DFT results

Calculations on the (100) surface plane of tetragonal SbSr2 (I4/mmm) (slab thickness = 12.4 Å) with r²SCAN+rVV10 yield a calculated E_g of 0.0 eV. With DD-RSH-CAM, we obtain for monoclinic As2GaInORb2 (Cm) a calculated E_g of 1.8 eV. Calculations on the (010) surface of Ni3Sb2As2 (P21/c) (6.4 Å film) with HISS yield a calculated E_g of 0.0 eV. With GGA-PBEsol, we obtain for the (101) surface of Pt4NiAg (P4/mmm) (10.7 Å film) a calculated E_g of 0.0 eV. With MS-B86bl, we obtain for the (10-10) surface plane of hexagonal Ni3W (P63/mmc) (slab thickness = 8.7 Å) a calculated E_g of 0.0 eV. With r²SCAN, we obtain for InGaAl8As8Sb2 (Pm) a calculated E_g of 0.9 eV. With HSE06, we obtain for the (001) surface plane of monoclinic Ba3CuPd3 (C2/m) (slab thickness = 14.9 Å) a calculated E_g of 0.0 eV. Calculations on the (100) surface of InGaN2 (Pmc21) (8.3 Å film) with r²SCAN+SOC yield a calculated E_g of 1.0 eV. When In0.5Ga0.5N (alloy, wurtzite, P63mc) is measured, the band gap is 1.75 eV (film, 295 K, optical absorption).